Simulation summary

orthorhombic MoVKF6 (Pmmm, no. 47) | r2SCAN+U+rVV10 | maximum local moment m_max 2.25 μB | Js 0.00 T | energy change from FM to the most stable non-FM ordering -61 meV per magnetic atom
tetragonal PaNTe (P4/nmm, no. 129) | GGA-PBE | calculated smallest direct band-gap energy Eg,dir 0.18 eV
tetragonal AgY2Li2 (P4/nmm, no. 129) | GGA-PBE | maximum local moment m_max 0.09 μB | Js 0.02 T | Fermi-level spin polarization magnitude 13 % | energy change from FM to the most stable non-FM ordering 2 meV per magnetic atom
monoclinic MnCa2O3 (C2/c, no. 15) | r2SCAN+U | volume 13 Å³/atom
Cs6In2Pb3Sn4 (P1) | r²SCAN | calculated Eg 1.0 eV
CsNaZnCl4 (I-4) | r2SCANh | total magnetic moment per atom 0.0 Bohr magnetons per atom
monoclinic PtCuLa2O6 (P2_1/m, no. 11) | r²SCAN | total magnetic moment per atom 0.0 Bohr magnetons per atom
orthorhombic Be2ZnN2 (Amm2, no. 38) | HSE | calculated smallest direct band-gap energy Eg,dir 3.36 eV | calculated density 4.03 g cm⁻³
tetragonal RhPt2Si (P4/mmm, no. 123), ISPIN = 1 | r²SCAN | formation energy -0.4 eV per atom
RbPd2Tl (Cmmm) | r²SCAN | calculated Eg 0.0 eV
orthorhombic BiBaO2Cl (Cmcm, no. 63) | an optimally tuned hybrid with spin-orbit coupling | calculated Eg 4.7 eV [observed: band gap = 3.71 eV (powder, UV-vis diffuse reflectance)]
YBiCl6 (P-6) | HSE | calculated Eg 4.3 eV
monoclinic TaRuNa2O6 (P2_1/c, no. 14), element: Ru | PBEsol+U+V (U and V by linear response) | largest magnetic moment on any atom calculated with PBEsol+U+V 1.49 μB
BaMgTiS4 (I-4) | GGA-PBE | calculated smallest direct band-gap energy Eg,dir 2.03 eV
trigonal silver hexathiohypodiphosphate (Ag2PS3) (P-31m, no. 162) | r2SCANh | calculated smallest direct band-gap energy Eg,dir 1.78 eV | calculated density 4.79 g cm⁻³ | energy relative to competing phases 37 meV per atom
TiCuAs (P4/nmm) | r²SCAN | calculated density 7.16 g cm⁻³ | cohesive energy per atom 4.40 eV per atom | D(EF) 0.405 per eV per atom
VMoNF5 (P4cc) | r2SCAN+rVV10 | maximum local moment m_max 1.50 μB | Js 0.10 T | energy change from FM to the most stable non-FM ordering 9 meV per magnetic atom
rhombohedral Fe2Co3LiO8 (R-3m, no. 166) | r2SCAN+U | total magnetic moment per atom 0.0 Bohr magnetons per atom
rhombohedral CsSiBr3 (R3m, no. 160) | r²SCAN | calculated Eg 1.5 eV
orthorhombic PdAgF3 (Pnma, no. 62) | r²SCAN | calculated density 6.45 g cm⁻³ | energy relative to competing phases -2 meV per atom | cohesive energy per atom 3.25 eV per atom
orthorhombic potassium metaaluminate (KAlO2) (Pna2_1, no. 33) | HSE | calculated Eg 5.7 eV
tetragonal europous sulfate (EuSO4) (I4_1/a, no. 88) | r²SCAN | calculated Eg 2.0 eV
tetragonal Pb7Pd (I4/m, no. 87) | r²SCAN | calculated density 11.06 g cm⁻³ | energy relative to competing phases 13 meV per atom | cohesive energy per atom 3.06 eV per atom | D(EF) 0.47 per eV per atom
tetragonal Ni2Co2LaB4 (P-4, no. 81) | GGA-PBE | formation energy -0.4 eV per atom